crystal & symmetry & case & theory & remark & result & experiment \\
\hline
trigonal Hg$_{3}$STe$_{2}$ & P3m1 & - & PBEsol & - & volume 31.5 Å³ per atom & - \\
Ti2VSi2 & P4/mbm & on the lattice of Hf2VSi2 & PBEsol & - & reflectance at 589 nm 53.16 %; refractive index at 589 nm 3.335; extinction coefficient at 589 nm 3.112; refractive index at 193 nm 1.717; extinction coefficient at 193 nm 2.679 & - \\
monoclinic SnIn$_{2}$Pd$_{4}$Sb & Pm & - & PBEsol & - & density of states within about 0.2 eV of the Fermi level 0.319 states/eV per atom & - \\
Co3Pd & P-6m2 & - & PBEsol+DMFT & - & calculated band gap 0.00 eV & - \\
trigonal Hf$_{3}$Si$_{5}$C$_{8}$ & P3m1 & - & PET-OMAD-S (machine-learned potential) & - & shear modulus (Hill average) 55.21 GPa; Young's modulus (Hill average) 149.9 GPa; elastic constant C11 314.6 GPa; elastic constant C12 102.1 GPa; elastic constant C13 98.85 GPa; elastic constant C33 355.6 GPa & - \\
SbPbF7 & P-1 & - & rVV10 & - & calculated smallest direct gap 3.519 eV & - \\
tetragonal Al$_{9}$NiRu$_{2}$Ti$_{4}$ & P4mm & uniaxially strained by +3% along [001] & HSE06 & - & calculated band gap 0.00 eV & - \\
tetragonal In$_{2}$CoIr & P4/mmm & - & PBEsol & - & magnetic moment 0.13 μB per atom & - \\
rhombohedral Al$_{4}$P$_{3}$As & R3m & using the Ga$_{4}$P$_{3}$As cell parameters & GW (G0W0 from r2SCAN) & - & calculated band gap 2.10 eV & - \\
monoclinic WScN$_{3}$ & C2/m & - & MACE-MPA-0 (machine-learned potential) & doubtful: it relaxed to a cell whose proportions differ from the given one's by over 8% & volume 13.3 Å³ per atom & - \\
double perovskite La$_{2}$MgGeO$_{6}$ & - & - & mBJ & doubtful & hole mass (harmonic mean over directions) 1.838 m_e & - \\
trigonal Ni$_{4}$Co$_{5}$Rh & P3m1 & biaxial ε$_{∥}$ = -0.75%, (0001) plane & PBEsol & - & magnetic moment 1.14 μB per atom & - \\
AgSeO3 & P21/m & - & LDA & doubtful & hole mass (harmonic mean over directions) 2.476 m_e & - \\
rhombohedral InScN$_{2}$ & R$\bar{3}$m & using the YScN$_{2}$ cell parameters & PBEsol & - & lowest optical phonon at the zone centre (negative if imaginary) 98.55 cm⁻¹ & - \\
rhombohedral IrV$_{3}$TiZr & R3m & - & PET-OMat-S (machine-learned potential) & without LO-TO splitting & highest zone-center phonon 362 cm⁻¹ & - \\
GeSnSSe & Pmm2 & - & r2SCAN+rVV10 & - & electron effective mass 0.20 electron masses & - \\
tetragonal Mn2YBaO6 & P4/mmm, #123 & - & LDA+U+SOC & - & magnetic moment 0.66 μB per atom & - \\
27H-SiC & P3m1 & -0.5% biaxial strain in the (0001) plane & r²SCAN & - & energy relative to the unstrained cell 1.021 meV/atom; mean in-plane stress, positive in tension -3.196 GPa & - \\
triclinic CoMnCl3I & P1, #1 & - & HSE06 & not the ground state & magnetic moment 1.33 μB per atom & - \\
scheelite-type lutetium orthovanadate & - & +1.6% (001) biaxial strain, out-of-plane dimension fixed & HSE06 & - & electron effective mass 2.03 electron masses & - \\
orthorhombic InGa$_{3}$PBi$_{3}$ & Pmm2 & - & TM & doubtful: it includes the strain energy of another functional's geometry & formation energy 0.08 eV per atom & - \\
tetragonal dicobalt boride (Co$_{2}$B) & I4/mcm & at 7.5 GPa & MACE-MPA-0 (machine-learned potential) & - & volume 8.4 Å³ per atom & Co2B (I4/mcm) at ambient pressure: volume = 8.85 Å³/atom (diffraction) \\
Ba2In2O5 & Ima2 & +1% biaxial strain in the (001) plane, other dimensions held & revTPSS & - & calculated smallest direct gap 0.963 eV & Ba2In2O5 (Ima2): optical gap = 2.94 eV (at an unstated temperature, by diffuse reflectance spectroscopy, on a polycrystal) \\
trigonal ZrMo$_{2}$S$_{3}$Te$_{3}$ & P3m1 & - & r2SCAN+rVV10 & doubtful & density of states within about 0.2 eV of the Fermi level 0.342 states/eV per atom & - \\
tetragonal Rh$_{2}$UGe$_{2}$ & P4/nmm & - & PBEsol & not the ground state & formation energy -0.51 eV per atom & - \\
cubic PbPd$_{7}$ & Fm$\bar{3}$m & at 4 GPa & r2SCAN+SOC & - & volume 15.5 Å³ per atom & - \\
monoclinic SnTi$_{2}$Sr$_{2}$O$_{8}$ & C2/m & - & r²SCAN & - & formation energy -3.02 eV per atom & - \\
cubic lanthanum gallate & - & - & BLYP+U+SOC & - & calculated smallest direct gap 3.807 eV & LaGaO3 (orthorhombic perovskite, Pnma): band gap = 4.4 eV \\
orthorhombic Ir$_{2}$Ti & Cmmm & - & PET-MAD-S 1.6 (machine-learned potential) & without LO-TO splitting & highest zone-center phonon 335 cm⁻¹ & - \\
orthorhombic Zr$_{3}$GeP & Cmcm & - & r²SCAN & - & density of states within about 0.2 eV of the Fermi level 0.603 states/eV per atom; shear modulus (Hill average) 54.57 GPa; Young's modulus (Hill average) 142.8 GPa; Poisson's ratio (Hill average) 0.308; longitudinal speed of sound in a polycrystal 5.620 km/s; transverse speed of sound in a polycrystal 2.958 km/s & - \\
rhombohedral AlInS$_{3}$ & R3c & - & PBEsol & - & formation energy -0.81 eV per atom & - \\
trigonal Ni$_{4}$Co$_{5}$Ir & P3m1 & at 5 GPa & r²SCAN & - & density of states within about 0.2 eV of the Fermi level 0.831 states/eV per atom; spin polarisation near the Fermi level -57.41 %; largest spin moment on one atom 1.949 μB & - \\